PBEsol gives L12 Co3Ti (space group Pm-3m) a volume of 11 Å³/atom. Measurements on Co3Ti (Pm-3m) find a volume of 11.38 Å³/atom (diffraction).